When triclinic ordered BiSb1.5P1.5 (P-1, triclinic) is calculated with r²SCAN+rVV10, the E_f is 0.02 eV/atom.
We ran r2SCAN meta-GGA on TaN2 (C2/m) and found that its mean atomic volume is 13.7 Å³/atom.
We ran DFT (PBEsol) on HoIr3 (Pm-3m) and found that its incompressibility is 245 GPa.
When monoclinic GeS4 (C2, monoclinic) is calculated with r²SCAN+rVV10, the mean atomic volume is 24.8 Å³/atom.
When rhombohedral CoSi(BO3)2 (R-3, rhombohedral) is calculated with r²SCAN+U, the E_f is -2.48 eV/atom.
When monoclinic SnV2O5 (C2/c, monoclinic) is calculated with r²SCAN+U+rVV10, the ρ_calc is 5.79 g/cm³ and the decomposition energy (negative if stable) is 11 meV atom⁻¹.
In experiments on AgI (P6mm), the volume is 34.45 Å³/atom (diffraction). We ran r²SCAN+rVV10 on cubic AgI (Fm-3m, cubic) and found that its mean atomic volume is 27.9 Å³/atom.
We ran r2SCAN meta-GGA on the (111) surface of Fe2ZnGa (P4/mmm) and found that its surface energy σ is 1.55 J m-2.
We ran r²SCAN+U on orthorhombic MnScTiO5 (Pbca, orthorhombic) and found that its magnetization M is 0.50 μB per atom.
We ran r2SCAN meta-GGA on orthorhombic WNi3 (Pmmn, orthorhombic) (no spin) and found that its calculated bandgap energy is 0.00 eV.
We ran r²SCAN+U on Ti2WO6 (Cmmm) and found that its calculated bandgap energy is 0.75 eV.
When tetragonal ScHf2B2 (P4/mbm, tetragonal) is calculated with r2SCAN meta-GGA, the calculated bandgap energy is 0.00 eV.
When trigonal Y2CoSe2F4 (P-3m1, trigonal) is calculated with r²SCAN+rVV10, the maximum local magnetic moment is 2.50 μB, the net magnetization is 0.00 T and the min(E_non-FM) − EFM is -5 meV per magnetic atom.
We ran a learned potential, on a structure that the potential relaxed and DFT didn't on orthorhombic NiPd2Sb2 (Ibam, orthorhombic) and found that its equilibrium volume V0 from ML force field relaxation only (no DFT relaxation) is 17.30 Å³/atom, its energy of formation ΔEf from a machine-learned interatomic potential at the geometry optimized with that potential rather than DFT is -0.452 eV/atom and its ΔE_MLIP vs. competing phases (MLIP-relaxed, not DFT-relaxed) is 12 meV atom⁻¹.
When CsAsO3 (Pbcm) is calculated with diffusion Monte Carlo on cohesion (with LDA's fixed nodes, against r²SCAN), the DMC correction to the cohesive energy is 0.05 eV/atom.
We ran r2SCAN meta-GGA on rhombohedral V2Mn2C3(10-14) (R-3m, rhombohedral) and found that its surface energy σ is 1.90 J m-2.